Calculated properties

| formula | space group | system | functional | remark | result | measured |
|---|---|---|---|---|---|---|
| GaAl2P3 | P3m1, trigonal | - | SevenNet-0+D3(BJ) (machine-learned potential) | - | softest optical mode frequency at q = 0 (negative if unstable) 73.18 cm-1 | - |
| 2H-AlN | - | - | PET-OMat-S (machine-learned potential) | - | softest optical mode frequency at q = 0 (negative if unstable) 232.0 cm-1 | - |
| AlBN2 | R3m, rhombohedral | - | LDA | - | softest optical mode frequency at q = 0 (negative if unstable) 312.0 cm-1 | - |
| AlB2-type HfB2 | - | pressure: 8 GPa | GGA-PBEsol | - | softest optical mode frequency at q = 0 (negative if unstable) 469.3 cm-1 | - |
| Ga2AlN3 | P3m1, trigonal | (0001)-plane biaxial strain: +1% | GGA-PBEsol | - | softest optical mode frequency at q = 0 (negative if unstable) 123.8 cm-1 | - |
| CoAgCu | Imm2 | - | PET-OMat-S (machine-learned potential) | - | softest optical mode frequency at q = 0 (negative if unstable) 127.7 cm-1 | - |
| Zn3Bi2S2Cl8 | C2/m | - | PET-OMAD-S+D3(BJ) (machine-learned potential) | - | softest optical mode frequency at q = 0 (negative if unstable) -52.29 cm-1 | - |
| Hf2MoCN2 | P-3m1, trigonal | - | SevenNet-0 (machine-learned potential) | - | softest optical mode frequency at q = 0 (negative if unstable) 86.31 cm-1 | - |
| half-Heusler ZrCoBi | - | - | GGA-PBEsol | - | softest optical mode frequency at q = 0 (negative if unstable) 178.7 cm-1; ε_∞ (isotropic average) 20.11; orientationally averaged refractive index in the long-wavelength limit 4.484; birefringence Δn (n_e − n_o) 0.000 | - |
| MoSTe | - | sheet, -2% biaxial strain in its plane | PET-OMat-S (machine-learned potential) | - | softest optical mode frequency at q = 0 (negative if unstable) 157.4 cm-1 | - |
| Cu2NCl | C2, monoclinic | - | PET-OMAD-S (machine-learned potential) | - | softest optical mode frequency at q = 0 (negative if unstable) 93.75 cm-1 | - |
| WSTe | P-6m2, hexagonal | (0001)-plane biaxial strain: -2.4% | PBE+D3(BJ) | - | softest optical mode frequency at q = 0 (negative if unstable) 31.28 cm-1 | - |
| Sn3SrNb2O9 | P-3m1, trigonal | - | MACE-MPA-0 (machine-learned potential) | - | softest optical mode frequency at q = 0 (negative if unstable) -173.9 cm-1 | - |
| GaAlAs2 | P-4m2 | -4.5% biaxial strain in the (001) plane, other dimensions held | GGA-PBEsol | - | softest optical mode frequency at q = 0 (negative if unstable) 58.54 cm-1 | - |
| CrFeCo2P2 | P-62m | - | PET-OMat-S (machine-learned potential) | - | softest optical mode frequency at q = 0 (negative if unstable) 128.0 cm-1 | - |
| NaScZn4N4 | P2/m | - | GGA-PBEsol | - | softest optical mode frequency at q = 0 (negative if unstable) -78.49 cm-1 | - |
| SnSi4C5 | P3m1, trigonal | under uniaxial strain of +4.5% in the [11-20] direction | GGA-PBEsol | - | softest optical mode frequency at q = 0 (negative if unstable) 97.46 cm-1; ε_∞ (isotropic average) 7.810; orientationally averaged refractive index in the long-wavelength limit 2.795 | - |
| VMnB8 | P2/m, monoclinic | - | PET-OMat-S (machine-learned potential) | - | softest optical mode frequency at q = 0 (negative if unstable) 218.6 cm-1 | - |
| Na2MgSn | P63/mmc, hexagonal | - | MACE-MPA-0+D3(BJ) (machine-learned potential) | - | softest optical mode frequency at q = 0 (negative if unstable) 54.57 cm-1 | - |
| Mg6AuAg | P4/mmm, tetragonal | - | PET-OMat-S (machine-learned potential) | - | softest optical mode frequency at q = 0 (negative if unstable) 54.96 cm-1 | - |
| CaGaGeH | P3m1, trigonal | (0001)-plane biaxial strain: -1% | LDA | - | softest optical mode frequency at q = 0 (negative if unstable) 158.4 cm-1 | - |
| B1 NaI | - | (110)-plane biaxial strain: +2.4% | GGA-PBEsol | - | softest optical mode frequency at q = 0 (negative if unstable) 95.31 cm-1; ε_∞ (isotropic average) 3.433; orientationally averaged refractive index in the long-wavelength limit 1.853 | unstrained NaI (Fm-3m): electronic permittivity 2.93, refractive index 1.77 (single crystal, at 589.3 nm) |
| 2H-WS2 | P63/mmc, hexagonal | - | GFN1-xTB (tight binding) | doubtful: it relaxed to a cell whose proportions differ from the given one's by over 8% | softest optical mode frequency at q = 0 (negative if unstable) 23.57 cm-1 | - |
| WZ GaAs | - | - | GGA-PBE | - | softest optical mode frequency at q = 0 (negative if unstable) 54.97 cm-1 | - |
| CrGe2Se3 | Immm, orthorhombic | - | SevenNet-l3i5 (machine-learned potential) | - | softest optical mode frequency at q = 0 (negative if unstable) -74.06 cm-1 | - |
| Sr2HgGa2O6 | R-3m, rhombohedral | - | MACE-MPA-0 (machine-learned potential) | - | softest optical mode frequency at q = 0 (negative if unstable) -183.9 cm-1 | - |
| SrNb3O6 | R3m, rhombohedral | - | MACE-MPA-0 (machine-learned potential) | - | softest optical mode frequency at q = 0 (negative if unstable) 41.47 cm-1 | - |
| LaH2F | P4/mmm, tetragonal | - | GGA-PBEsol | - | softest optical mode frequency at q = 0 (negative if unstable) -302.6 cm-1 | - |
| RuPtO4 | Cmmm, orthorhombic | - | GGA-PBEsol | - | softest optical mode frequency at q = 0 (negative if unstable) 65.53 cm-1 | - |
| hexagonal close-packed Sm | - | - | PET-OMat-S (machine-learned potential) | - | softest optical mode frequency at q = 0 (negative if unstable) 40.18 cm-1 | - |
| hcp Ru | - | (10-10)-plane biaxial strain: -1.5% | EAM (force field) | - | softest optical mode frequency at q = 0 (negative if unstable) 128.2 cm-1 | - |
| anti-CdI2-type Ti2O | P-3m1, trigonal | (0001)-plane biaxial strain: -1.5% | PET-OMAD-S (machine-learned potential) | - | softest optical mode frequency at q = 0 (negative if unstable) 187.2 cm-1 | - |